Simulation summary

Task: estimate the PBEsol+U result for Ti₂N₂O (No. 36).
Answer: volume 17 Å^3/atom

Task: estimate the HSE06+D3 result for C16H10ZnN4O2 (P-1) (+1.2% uniaxial strain along [100]).
Answer: volume 10 Å^3/atom

Q: What does SevenNet-l3i5 (machine-learned potential) give for CdO (Fm-3m)?
A: The volume is 14 Å^3/atom.
In experiments on it, the volume is 12.94 Å³/atom (diffraction).

Q: What does r2SCAN+rVV10 give for CsPb₂F₅ (No. 139)?
A: The volume is 19 Å^3/atom.

Q: What does r2SCAN+rVV10 give for LaYNi₄Si₄ (No. 65)?
A: The volume is 15 Å^3/atom.

Task: estimate the r2SCAN result for Al₅N₃As₂ (No. 139).
Answer: volume 13 Å^3/atom

Task: estimate the r2SCAN result for SrTa₂O₆ (No. 12) (+1% (100) biaxial strain).
Answer: volume 15 Å^3/atom
Measurements on unstrained SrTa2O6 (Pnma) find a volume of 13.12 Å³/atom (diffraction).

Q: What does PBEsol give for Ba₂CoZnO₂S₂ (No. 156)?
A: The volume is 20 Å^3/atom.